Q: What does rigid-ion Morse (force field) give for CaZn₃O₄ (space group C2/m)?
A: The bulk modulus is 127 GPa.

Q: What does r2SCAN meta-GGA give for NaCl-type ScS?
A: The bulk modulus is 106 GPa.

Task: estimate the EAM (force field) result for Fe₇Pt₈Pd (space group Cmmm).
Answer: bulk modulus 225 GPa

Q: What does MACE-MPA-0 (machine-learned potential) give for HfZrNb2O8 (space group P2/m)?
A: The bulk modulus is 267 GPa.

Task: estimate the PET-OMat-S (machine-learned potential) result for AlCoPtNi (space group Pmmm).
Answer: bulk modulus 180 GPa

Task: estimate the PET-OMat-S (machine-learned potential) result for Rb₂SrPbBr₆ (space group P2₁/c).
Answer: bulk modulus 16 GPa

Q: What does r2SCAN meta-GGA give for rock-salt ZnTe?
A: The bulk modulus is 61 GPa.
In the lab, ZnTe (F-43m) shows a bulk modulus of 51 GPa.

Task: estimate the DFT (PBE) result for GaAlP₂ (space group P-4m2) (on the lattice of GaAlAs2).
Answer: bulk modulus 43 GPa

Task: estimate the SevenNet-0 (machine-learned potential) result for Sn₂CGe (space group R3m) (remark: doubtful: it relaxed to a cell whose proportions differ from the given one's by over 8%).
Answer: bulk modulus 68 GPa

Q: What does DFT (PBEsol) give for TiO2 (space group Fm-3m) (on the lattice of HfO2)?
A: The bulk modulus is 135 GPa.
Experimentally, unstrained TiO2 (rutile, P42/mnm) has a bulk modulus of 217.1 GPa (isotropic polycrystalline average).

Q: What does PET-MAD-S 1.6 (machine-learned potential) give for Rb₂Na₂PBr (space group P4mm)?
A: The bulk modulus is 17 GPa.

Q: What does PET-MAD-S 1.6 (machine-learned potential) give for cubic SrMoO₃ (space group Pm-3m)?
A: The bulk modulus is 173 GPa.

Task: estimate the DFT-LDA result for wurtzite ZnSe (space group P63mc).
Answer: bulk modulus 69 GPa
When ZnSe (zincblende, F-43m) is measured, the bulk modulus is 62.4 GPa.

Q: What does GFN1-xTB (tight binding) give for Ti₇V (space group P-6m2)?
A: The bulk modulus is 139 GPa.

Q: What does MACE-MPA-0 (machine-learned potential) give for Mg₃HgO₄ (space group Cmmm)?
A: The bulk modulus is 134 GPa.

Task: estimate the DFT (PBEsol) result for SrCrO₄ (space group I4₁/amd).
Answer: bulk modulus 66 GPa

Q: What does SevenNet-0 (machine-learned potential) give for KSrHfBiO₆ (space group P4₂/mmc)?
A: The bulk modulus is 123 GPa.

Q: What does DFT (PBE) give for CuPt-ordered GaAlAs₂?
A: The bulk modulus is 64 GPa.

Task: estimate the DFT (PBEsol) result for Ga₇BP₈ (space group Pm).
Answer: bulk modulus 91 GPa

Task: estimate the MACE-MPA-0 (machine-learned potential) result for Sc3BiO6 (space group R-3) (R3 order with 12% unlike pairs).
Answer: bulk modulus 137 GPa

Q: What does DFT (PBE) give for CdZn3S4 (space group P3m1)?
A: The bulk modulus is 64 GPa.

Task: estimate the DFT (PBEsol) result for SnSi₃Ge₄ (space group P-43m).
Answer: bulk modulus 73 GPa

Q: What does PET-OMat-S+D3(BJ) (machine-learned potential) give for HgZnS₂ (space group P3m1)?
A: The bulk modulus is 63 GPa.

Task: estimate the PET-OMat-S (machine-learned potential) result for Ga2PAs (space group R3m) (on the lattice of In2PAs).
Answer: bulk modulus 17 GPa